First-principles data

Rb2Na2TiTe4 (space group C222, no. 21) by DFT-LDA -> E_f -0.86 eV per atom
Lu2RuNi3 (space group R-3m, no. 166) by r2SCAN meta-GGA (remark: without LO-TO splitting) -> highest phonon wavenumber at q = 0 (without LO–TO splitting) 286 cm-1
InBAl2Sb4 (space group I-4, no. 82) by DFT (PBEsol) -> E_f 0.10 eV per atom
In2CO (space group R-3m, no. 166) by HSE06 hybrid DFT (remark: without LO-TO splitting) -> highest phonon wavenumber at q = 0 (without LO–TO splitting) 559 cm-1
AuAlTe2 (space group I-42d, no. 122) by HSE06 hybrid DFT -> mean atomic volume 30.0 Å3/atom
InGaTe2 (space group I4/mcm), -1% uniaxial strain along [100] by DFT (PBEsol) -> lowest ω_opt(Γ) (< 0 if imaginary) -43.18 cm-1
VSe (space group P-6m2) by DFT (PBEsol) -> mean atomic volume 15.0 Å3/atom [observed: VSe (P63/mmc): volume 16.59 Å³/atom (diffraction)]
YScAg4 (space group C2/m), +0.5% biaxial strain in the (010) plane by r2SCAN meta-GGA -> mean atomic volume 20.0 Å3/atom
LaYSc2Au4Si4 (space group C2/m) by PET-OMAD-S (machine-learned potential) -> lowest ω_opt(Γ) (< 0 if imaginary) -79.30 cm-1
MgGa2S3Te (space group P1, no. 1) by PBEsol+D3(BJ) -> computed Eg 2.08 eV
Li4NCl (space group R-3m, no. 166), +1% (0001) biaxial strain by rev-vdW-DF2 (remark: doubtful) -> hole effective mass (harmonic mean over directions) 0.959 m0
Ba2Nb2O7 (space group C2/m, no. 12), +3% uniaxial deformation along [010] by DD-RSH-CAM -> computed Eg 7.67 eV
wolframite InTaO4 (space group P2/c), +0.5% biaxial strain in the (001) plane by HSE12s (remark: without LO-TO splitting) -> highest phonon wavenumber at q = 0 (without LO–TO splitting) 846 cm-1 [observed: unstrained InTaO4 (P2/c): highest zone-centre phonon 829 cm⁻¹ (powder, Raman scattering)]
L10 AuCu (space group P4/mmm, no. 123) by revTPSS -> mean atomic volume 14.2 Å3/atom [observed: volume 14.39 Å³/atom (diffraction)]
GaAl2P3 (space group I-4m2) by PET-OMat-S (machine-learned potential) -> κl,avg (300 K) 41.32 W/(m K), lattice thermal conductivity κ⊥ (normal to c) at room temperature 46.53 W/(m K), directionally averaged lattice thermal conductivity at room temperature without isotope scattering 42.23 W/(m K)
AcGaF6 (space group R-3m, no. 166), 12 GPa by HSE06 hybrid DFT -> mean atomic volume 11.8 Å3/atom
In3AlN3As (space group Cm, no. 8) by N12 -> computed Eg 0.00 eV
Co2Zn2Si (space group P-3m1, no. 164) by MACE-MPA-0 (machine-learned potential) -> lowest ω_opt(Γ) (< 0 if imaginary) 136.5 cm-1
MgCd2SbClI2 (space group Pm, no. 6) by DFT (PBEsol) -> bulk modulus K 17 GPa
D019 Mn3Ge, -2.25% uniaxial deformation along [0001] by DFT (PBEsol) -> average DOS within approximately ±0.2 eV of the Fermi level 1.253 states/eV per atom, spin polarization P close to the Fermi level 53.49 %, highest spin magnetic moment among all atomic sites 1.427 Bohr magnetons, strain energy per atom 6.337 meV per atom, uniaxial stress (tension positive) -8.034 GPa [observed: unstrained Mn3Ge (hexagonal, P63/mmc): ordered moment 2 μB (for Mn, neutron diffraction)]
Pb2Si3Ge5 (space group R3m, no. 160) by DFT (PBEsol) -> bulk modulus K 58 GPa
ZrTa2NbSi2 (space group Cm, no. 8) by r2SCAN meta-GGA -> ρ(300 K) 34.5 micro-ohm cm
BaCoSiO6 (space group P312, no. 149) by DFT (PBEsol) (remark: not the ground state) -> E_f -1.88 eV per atom
LaPtAuIn (space group R3m, no. 160) by DFT (PBEsol) -> E_f -0.75 eV per atom
Ti3MoIr2 (space group Cmmm, no. 65) by HISS -> mean atomic volume 14.7 Å3/atom
Hg2SSe (space group P3m1, no. 156) by DFT (PBEsol) (remark: doubtful) -> κl,avg (300 K) 0.888 W/(m K), lattice thermal conductivity κ⊥ (normal to c) at room temperature 0.850 W/(m K), phonon thermal conductivity along the c-axis at room temperature 0.962 W/(m K), directionally averaged lattice thermal conductivity at room temperature without isotope scattering 0.890 W/(m K)
RuRh2 (space group I4/mmm, no. 139) by DFT (PBEsol) -> ρab (phonon-limited, 300 K) 5.955 micro-ohm cm, phonon contribution to the c-axis resistivity at room temperature 8.962 micro-ohm cm, EPC constant λ 0.396, electron mean free path at room temperature 7.889 nm
Ti2GeO (space group R-3m, no. 166) by DFT (PBEsol) (remark: doubtful) -> bare c-axis plasma frequency ωp,c 3.385 eV
HfZrSnC (space group P6_3mc, no. 186) by MACE-MPA-0 (machine-learned potential) -> lowest ω_opt(Γ) (< 0 if imaginary) 60.66 cm-1
AgBiSF2 (space group Cmcm, no. 63) by r2SCAN meta-GGA -> mean atomic volume 19.7 Å3/atom
CsYIn2Br6 (space group R3, no. 146) by HSE06 hybrid DFT (remark: without LO-TO splitting) -> highest phonon wavenumber at q = 0 (without LO–TO splitting) 176 cm-1
Li2MgHgF6 (space group R3, no. 146), +1% uniaxial deformation along [0001] by r2SCAN meta-GGA -> mean atomic volume 11.1 Å3/atom